DFT results

Within BEEF-vdW, rhombohedral In13C2 (space group R-3m) is found to have a density of states within about 0.4 eV of the Fermi level of 0.389 states/eV per atom.
orthorhombic AgNCO (space group Cmcm) (at 6 GPa) was studied in r2SCAN+D3(BJ), where its lattice constant a equals 3.119 Å, its lattice constant b equals 11.16 Å, its lattice constant c equals 5.675 Å, its density equals 5.040 g/cm³, its mean distance to the nearest neighbour equals 1.431 Å and its shortest distance from O to its first shell of neighbours equals 1.241 Å. In experiments on AgNCO (Cmcm), a = 3.88, b = 10.752, c = 5.804 Å (crystal structure redetermination, on the paper's own axes). In experiments on AgNCO (orthorhombic, Cmcm) at ambient pressure, the density is 4.107 g/cm³ (single crystal, X-ray density, X-ray diffraction).
Within optB88-vdW, tetragonal CdFeRh4Al2 (space group P4/mmm) is found to have a density of states within about 0.2 eV of the Fermi level of 0.265 states/eV per atom, a spin polarisation near the Fermi level of -24.75 % and a largest spin moment on one atom of 3.137 μB.
Within BEEF-vdW, CaHgGe (space group P63/mmc) is found to have a density of states within about 0.2 eV of the Fermi level of 0.123 states/eV per atom.
MgZn5O6 (space group C222) (+0.8% biaxial strain in the (010) plane) was studied in rigid-ion Morse (force field), where its energy relative to the unstrained cell equals 0.358 meV/atom and its mean in-plane stress, positive in tension equals 0.578 GPa.
Within HSE06, trigonal K2AgF3 (space group P-3m1) is found to have a computed smallest direct gap of 4.107 eV.
Within LDA, tetragonal VAu5As (space group P4/mmm) (remark: not the ground state) is found to have an orbital moment of the most magnetic element of 0.079 μB, a Poisson's ratio (Hill average) of 0.397, a longitudinal speed of sound in a polycrystal of 3.523 km/s, a transverse speed of sound in a polycrystal of 1.455 km/s and an elastic Debye temperature of 189.0 K.
Within r2SCAN, rhombohedral Ga2Al2B3As7 (space group R3m) (+3% biaxial strain in the (0001) plane) is found to have a volume of 19.8 Å³/atom.
Within HSE06, trigonal Rh2Al2Si (space group P-3m1) is found to have a volume of 14.6 Å³/atom.
BaCaAl4O8 (space group Pm) (-0.75% biaxial strain in the (100) plane) was studied in HSE06, where its volume equals 11.1 Å³/atom.
monoclinic Y6Si2PTe3 (space group C2/m) (+3% biaxial strain in the (001) plane, other dimensions held) was studied in r2SCAN, where its density of states within about 0.4 eV of the Fermi level equals 0.244 states/eV per atom, its energy relative to the unstrained cell equals 22.88 meV/atom and its mean in-plane stress, positive in tension equals 4.273 GPa.
Ta5CoRu5Pt (space group Imm2) (+6.75% shear strain between [010] and [001]) was studied in PBEsol, where its density of states within about 0.4 eV of the Fermi level equals 0.758 states/eV per atom, its energy relative to the unstrained cell equals 22.81 meV/atom and its shear stress equals 7.399 GPa.
rhombohedral MgZrNi2Sb2 (space group R3m) was studied in SevenNet-0 (machine-learned potential), where its lowest optical phonon at the zone centre (negative if imaginary) equals 80.07 cm⁻¹.
tetragonal Ta2Cu3 (space group I4/mmm) was studied in PET-OMat-S (machine-learned potential), where its formation energy equals 0.11 eV/atom.
wurtzstannite Cu2HgGeS4 (+1.5% biaxial strain in the (010) plane) was studied in PBEsol, where its energy relative to the unstrained cell equals 3.388 meV/atom and its mean in-plane stress, positive in tension equals 1.883 GPa.
cubic KAsN2 (space group Fd-3m) was studied in r2SCAN, where its median energy of the optical transitions equals 7.856 eV.